Calculated properties

Crystal; Symmetry; System; Theory; Result; measured
SrMgSi; P-6m2; -; PBE+D3(BJ); "density of states N(E) averaged over approximately E_F ± 0.2 eV 0.508 states/eV per atom; average band velocity magnitude at E_F 2.783 10⁵ m/s"; -
Al₂BAs₃; I4̄m2; -0.5% (110) biaxial strain; LDA; volume per atom 19.1 Å³ per atom; -
MgO (magnesia); -; uniaxial [001] strain of +1.6%; GGA-PBEsol; volume per atom 9.4 Å³ per atom; unstrained MgO (Fm-3m): volume = 9.34 Å³/atom (diffraction)
B2 RuGa; Pm-3m; -; LDA; volume per atom 13.2 Å³ per atom; volume = 13.64 Å³/atom (diffraction)